Computed values

* Ca3AlGa2Si2NbO14 (No. 5): r2SCAN (remark: without LO-TO splitting) highest Γ-point phonon frequency 998 cm-1
* Hg2Cd2Se3Te (Pm), +1.5% biaxial strain in the (100) plane, other dimensions held: PET-OMAD-S+D3(BJ) (machine-learned potential) (remark: without LO-TO splitting) highest Γ-point phonon frequency 188 cm-1
* AlSb (F-43m), +0.75% shear strain between [110] and [001]: HSE06 (remark: without LO-TO splitting) highest Γ-point phonon frequency 320 cm-1 [measured: unstrained AlSb (F-43m): highest zone-centre phonon 319 cm⁻¹ (infrared reststrahlen reflectivity)]
* CdV4GaC2 (No. 187): PBEsol (remark: without LO-TO splitting) highest Γ-point phonon frequency 730 cm-1
* K2CaMgP2 (No. 115): PET-MAD-S 1.6 (machine-learned potential) (remark: without LO-TO splitting) highest Γ-point phonon frequency 306 cm-1
* In2AlN3 (No. 164), +1.6% biaxial strain in the (0001) plane: r2SCAN (remark: without LO-TO splitting) highest Γ-point phonon frequency 611 cm-1
* hcp Ru (P63/mmc), -3% uniaxial strain along [11-20]: HSE06 (remark: without LO-TO splitting) highest Γ-point phonon frequency 262 cm-1
* TiPdNiSi (No. 216): PBEsol (remark: without LO-TO splitting) highest Γ-point phonon frequency 266 cm-1
* CuPd2In3 (No. 164): PBEsol (remark: without LO-TO splitting) highest Γ-point phonon frequency 161 cm-1
* Ti2Cr (Cmcm), +2.4% uniaxial strain along [010], other dimensions held: r2SCAN (remark: without LO-TO splitting) highest Γ-point phonon frequency 273 cm-1
* Zr2ZnAl (Pmmm): PBEsol (remark: without LO-TO splitting) highest Γ-point phonon frequency 294 cm-1
* tetragonal ZrO2: r²SCAN+D3(BJ) (remark: without LO-TO splitting) highest Γ-point phonon frequency 656 cm-1 [measured: highest zone-centre phonon 648 cm⁻¹ (tetragonal, powder, Raman spectroscopy)]
* Hf2GaC (R3m): PBEsol (remark: without LO-TO splitting) highest Γ-point phonon frequency 616 cm-1
* Ba2AuO2F (No. 166): PET-OMAD-S (machine-learned potential) (remark: without LO-TO splitting) highest Γ-point phonon frequency 580 cm-1
* CrIr5 (No. 189): PBEsol (remark: without LO-TO splitting) highest Γ-point phonon frequency 246 cm-1
* In3GaAlN5 (No. 160): PET-MAD-S 1.6 (machine-learned potential) (remark: without LO-TO splitting) highest Γ-point phonon frequency 779 cm-1
* Be2ZnAs2 (No. 156): PBEsol (remark: without LO-TO splitting) highest Γ-point phonon frequency 585 cm-1
* Ag2ZnSnSTe3 (No. 8): PBEsol (remark: without LO-TO splitting) highest Γ-point phonon frequency 279 cm-1
* ordered Sn2.5Ge0.5C2 (No. 82): PBEsol (remark: without LO-TO splitting) highest Γ-point phonon frequency 595 cm-1
* gamma-CsPbI3 (No. 62), +1% biaxial strain in the (001) plane: PBEsol (remark: without LO-TO splitting) highest Γ-point phonon frequency 115 cm-1
* Rb2Ba2BiSb (P-4m2): r2SCAN (remark: without LO-TO splitting) highest Γ-point phonon frequency 109 cm-1
* YIr2Zn (No. 160), on the lattice of YCo2Zn: PET-OMat-S (machine-learned potential) (remark: without LO-TO splitting) highest Γ-point phonon frequency 263 cm-1
* Ni2PdSn (No. 194): PBEsol (remark: without LO-TO splitting) highest Γ-point phonon frequency 256 cm-1
* Cs3RbNa2P2 (No. 156): HSE06 (remark: doubtful: it relaxed to a cell whose proportions differ from the given one's by over 8%; without LO-TO splitting) highest Γ-point phonon frequency 183 cm-1
* CoIn2SnBi (No. 156): r2SCAN (remark: without LO-TO splitting) highest Γ-point phonon frequency 197 cm-1
* SbNbO4 (No. 36): PET-MAD-S 1.6+D3(BJ) (machine-learned potential) (remark: without LO-TO splitting) highest Γ-point phonon frequency 868 cm-1
* Mg4Cu3Ga (No. 123): PBEsol (remark: without LO-TO splitting) highest Γ-point phonon frequency 299 cm-1
* As2O2Se (No. 139): PBEsol (remark: without LO-TO splitting) highest Γ-point phonon frequency 454 cm-1
* YZrLi2 (Fm-3m): PBEsol (remark: without LO-TO splitting) highest Γ-point phonon frequency 363 cm-1
* TaNiAl (Imma), on the lattice of TaAgAl: PET-OMat-S (machine-learned potential) (remark: without LO-TO splitting) highest Γ-point phonon frequency 412 cm-1
* InGa3P3Sb (No. 160): PBEsol (remark: without LO-TO splitting) highest Γ-point phonon frequency 358 cm-1
* Ta5W3 (No. 65): PBEsol (remark: without LO-TO splitting) highest Γ-point phonon frequency 199 cm-1